Compound	Symmetry	System	Method	Result	measured
HfTiC2	R-3m	(11-20) surface plane, 9.6-Å-thick slab	MACE-MPA-0 (machine-learned potential)	γ_surf 3.21 J/m2	-
rutile TiO2	P42/mnm	(101) surface, 9.9 Å film	HSE03	ionisation energy 7.64 eV	TiO2 (P42/mnm): ionisation energy 7.36 eV (single crystal, (001) face, photoelectron spectroscopy)
SrAg2Si2	I4/mmm	(100) surface plane, 8.6-Å-thick slab	PBEsol	E_vac − E_F 3.62 eV	-
RbLuSe2	R-3m	(11-20) surface plane, 8.3-Å-thick slab	HSE06@PBE	calculated direct band gap 3.021 eV	-